Computed values

2H-SnS2 [P-3m1] was studied in r2SCAN+rVV10, where its cell volume per atom equals 23.1 A^3/atom.
alpha-hafnium tungstate was studied in DFT (r2SCAN), where its cell volume per atom equals 17.5 A^3/atom.
Within r2SCAN+rVV10, RbTlH2Cl4 [I422] is found to have a cell volume per atom of 24.4 A^3/atom.
Within DFT (r2SCAN), dysprosium oxysulfate [C2/c] is found to have a cell volume per atom of 11.7 A^3/atom.
In experiments on Ba3Fe3Se7 (P63mc), the volume is 28.92 Å³/atom (diffraction). Within r2SCAN+rVV10, Ba3Fe3Se7 [P63mc] is found to have a cell volume per atom of 28.8 A^3/atom.
Within r2SCAN+U+rVV10, CoRe2O8 [P-3m1] is found to have a cell volume per atom of 15.4 A^3/atom.
Mg2RuH6 [Fm-3m] was studied in DFT (r2SCAN), where its cell volume per atom equals 8.0 A^3/atom.
Cs2MnV2O6Cl2 [Cmm2] was studied in r2SCAN+U, where its cell volume per atom equals 21.1 A^3/atom.
Within DFT (r2SCAN), Mg2TeO5 [C2/c] is found to have a cell volume per atom of 11.1 A^3/atom.
Within DFT (r2SCAN), Pd3S8 [R-3] is found to have a cell volume per atom of 18.3 A^3/atom.
ZnInAlTe4 [I-4] was studied in r2SCAN+rVV10, where its cell volume per atom equals 32.1 A^3/atom.
Experimentally, PrZr3F15 (R3m) has a volume of 14.09 Å³/atom (293 K, diffraction). PrZr3F15 [R3m] was studied in DFT (r2SCAN), where its cell volume per atom equals 14.3 A^3/atom.
Within r2SCAN+rVV10, NaH6TeO6F [R3] is found to have a cell volume per atom of 9.1 A^3/atom.
Ba(OH)2·H2O [Pmc21] was studied in r2SCAN+rVV10, where its cell volume per atom equals 10.4 A^3/atom.
Experiment gives TaSe2 (P63/mmc) a volume of 21.67 Å³/atom (diffraction). 4Ha-tantalum(IV) selenide was studied in r2SCAN+rVV10, where its cell volume per atom equals 22.3 A^3/atom.
When GeS (Pnma) is measured, the volume is 20.54 Å³/atom (diffraction). germanium(II) sulfide [Imm2] was studied in r2SCAN+rVV10, where its cell volume per atom equals 23.9 A^3/atom.
Ca3SbAs [Pmmn] was studied in r2SCAN+rVV10, where its cell volume per atom equals 29.6 A^3/atom.
Experiment gives KZn4(BO3)3 (P2/c) a volume of 12.70 Å³/atom (diffraction). Within DFT (r2SCAN), KZn4(BO3)3 [P2/c] is found to have a cell volume per atom of 12.6 A^3/atom.
Ba5PN5 [C2/m] was studied in DFT (r2SCAN), where its cell volume per atom equals 24.0 A^3/atom.
SrZrGeO5 [C2/c] was studied in DFT (r2SCAN), where its cell volume per atom equals 14.1 A^3/atom.
Within DFT (r2SCAN), Pb3Ga3SbSi2O14 [P321] is found to have a cell volume per atom of 13.4 A^3/atom.
When AgO (I41/a) is measured, the volume is 13.31 Å³/atom (diffraction). tetragonal argentic oxide was studied in DFT (r2SCAN), where its cell volume per atom equals 13.4 A^3/atom.
When CsGdCdTe3 (Cmcm) is measured, the volume is 37.29 Å³/atom (293 K, diffraction). CsGdCdTe3 [Cmcm] was studied in r2SCAN+rVV10, where its cell volume per atom equals 37.3 A^3/atom.
GdAl22O34 [P-1] was studied in DFT (r2SCAN), where its cell volume per atom equals 10.7 A^3/atom.